{"formula": "orthorhombic selenium(VI) oxide (SeO3)", "sg": "Cmcm", "xc": "HSE06+D3", "remark": "doubtful", "hole mass (harmonic mean over directions) [m_e]": 4.489}
{"formula": "Co2PdFe4", "sg": "I4mm", "case": "-0.8% biaxial strain in the (110) plane", "xc": "PBEsol", "calculated band gap [eV]": 0.00}
{"formula": "tetragonal carbon dioxide (CO2)", "sg": "P4_2/mnm", "case": "1 GPa", "xc": "LDA", "volume [Å³/atom]": 11.5, "measured": "CO2 (Pa-3) at ambient pressure: volume 14.82 Å³/atom (150 K, diffraction)"}
{"formula": "Ir5CuAl4", "sg": "P4/mmm", "case": "-0.5% biaxial strain in the (001) plane", "xc": "optB88-vdW", "density of states within about 0.2 eV of the Fermi level [states/eV per atom]": 0.262}
{"formula": "tetragonal BaCu2O2 (barium copper oxide)", "sg": "I4_1/amd", "case": "+3% biaxial strain in (110), no Poisson relaxation", "xc": "r2SCAN", "remark": "doubtful: two programs disagree under PBEsol", "energy relative to the unstrained cell [meV/atom]": 14.91}
{"formula": "triclinic C10H8Br2Cl2N2Pd", "sg": "P-1", "xc": "PET-MAD-S 1.6+D3(BJ) (machine-learned potential)", "volume [Å³/atom]": 13.9, "measured": "volume 14.00 Å³/atom (150 K, diffraction)"}
{"formula": "RbKC2O2", "sg": "Cmcm", "case": "+1.5% uniaxial strain along [010]", "xc": "TASK", "mean electron effective mass [m_e]": 0.73}
{"formula": "hexagonal Hf-Cu-In compound HfCuIn", "sg": "P-62m", "xc": "r2SCAN-L", "volume [Å³/atom]": 18.2}
{"formula": "orthorhombic Pd-In compound Pd4In", "sg": "Imma", "xc": "PET-OMat-S (machine-learned potential)", "volume [Å³/atom]": 16.5}
{"formula": "monoclinic Ba2Re2Rh2As3P", "sg": "C2", "case": "4.5 GPa", "xc": "r2SCAN", "density of states within about 0.2 eV of the Fermi level [states/eV per atom]": 0.351}
{"formula": "monoclinic Rh5Ge (rhodium germanide)", "sg": "C2/m", "case": "+1.5% isotropic strain within the (001) plane", "xc": "r2SCAN", "lattice constant a [Å]": 4.737, "lattice constant b [Å]": 8.243, "lattice constant c [Å]": 4.601, "density [g/cm³]": 11.54, "mean distance to the nearest neighbour [Å]": 2.671, "shortest distance from Ge to its first shell of neighbours [Å]": 2.664}
{"formula": "rhombohedral cadmium metastannate (CdSnO3)", "sg": "R3c", "case": "R3 configuration, 100% heteroatomic pairs", "xc": "LDA", "remark": "doubtful: it includes the strain energy of another functional's geometry", "energy relative to the R-3 order with 25% unlike pairs [meV/atom]": 20.72}